DFT results

galena (lead sulfide) (Fm-3m) was studied in PBE, where its volume equals 27.0 Å³/atom. Measurements on it find a volume of 25.98 Å³/atom (200 K, diffraction). InAl<sub>2</sub>As<sub>3</sub> (P3m1) was studied in PBEsol (remark: without LO-TO splitting), where its top optical phonon equals 363 cm-1. Within PET-MAD-S 1.6 (machine-learned potential), α-titanium (P6<sub>3</sub>/mmc) (at 9 GPa) (remark: without LO-TO splitting) is found to have a top optical phonon of 248 cm-1. Within PBEsol, Ni<sub>3</sub>AgIn<sub>2</sub> (P-6m2) is found to have an energy of formation of -0.05 eV/atom. Within GW (G0W0@PBEsol), antifluorite lithium selenide (Fm-3m) is found to have a calculated band gap of 4.35 eV. Within MACE-MPA-0 (machine-learned potential), NaCl-type lanthanum monotelluride (at 1.5 GPa) is found to have a volume of 33.2 Å³/atom. Experimentally, LaTe (Fm-3m) at ambient pressure has a volume of 33.32 Å³/atom (diffraction). NiAs-type palladium monotelluride (at 3 GPa) was studied in PBE, where its lowest optical phonon at the zone centre (negative if imaginary) equals 78.77 cm⁻¹. B2 YZn (Pm-3m) (+3% uniaxial strain along [001]) was studied in LDA, where its density of states within about 0.2 eV of the Fermi level equals 1.158 states/eV per atom, its mean Fermi velocity equals 2.764 10⁵ m/s, its energy relative to the unstrained cell equals 2.734 meV/atom and its uniaxial stress, positive in tension equals 1.653 GPa. Within GLLB-SC, ZnTe (F-43m) (+3% uniaxial strain along [111], other dimensions held) is found to have a calculated smallest direct gap of 1.817 eV. In experiments on unstrained ZnTe (F-43m), the band gap is 2.26 eV. potassium phosphide (Fm-3m) was studied in PBEsol (remark: doubtful), where its hole mass (harmonic mean over directions) equals 1.141 m_e. Within r2SCAN, LaAuGe (P6<sub>3</sub>mc) (-0.8% uniaxial strain along [0001]) is found to have an energy relative to the unstrained cell of 0.165 meV/atom and a uniaxial stress, positive in tension of -0.519 GPa. AlZrC2 (R-3m) was studied in PBEsol, where its bulk modulus equals 205 GPa. Nb<sub>2</sub>CSn MAX phase (P6<sub>3</sub>/mmc) was studied in PBEsol, where its energy of formation equals -0.54 eV/atom. Within PBEsol, Ca2ZnN2 (I4/mmm) (at 8 GPa) is found to have a change in volume of -7.472 %. beta-cristobalite-type germanium dioxide (I-42d) was studied in PBEsol, where its shear modulus (Hill average) equals 17.61 GPa, its Young's modulus (Hill average) equals 43.40 GPa, its elastic constant C11 equals 59.78 GPa, its elastic constant C12 equals -5.61 GPa and its elastic constant C13 equals 22.79 GPa. As measured, GeO2 (amorphous) has a shear modulus of 18.7 GPa (glass, listed for glass transition range) and a Young's modulus of 43 GPa. ZrWC (P3m1) (on the lattice of TiWC) was studied in PBEsol, where its density of states within about 0.2 eV of the Fermi level equals 0.663 states/eV per atom, its mean Fermi velocity equals 2.717 10⁵ m/s, its Drude plasma energy (mean over directions) equals 3.769 eV, its Drude plasma energy (in the basal plane) equals 3.935 eV, its Drude plasma energy (along c) equals 3.414 eV and its resistivity times mean free path, ρλ (mean over directions) equals 10.91 10⁻¹⁶ Ω m².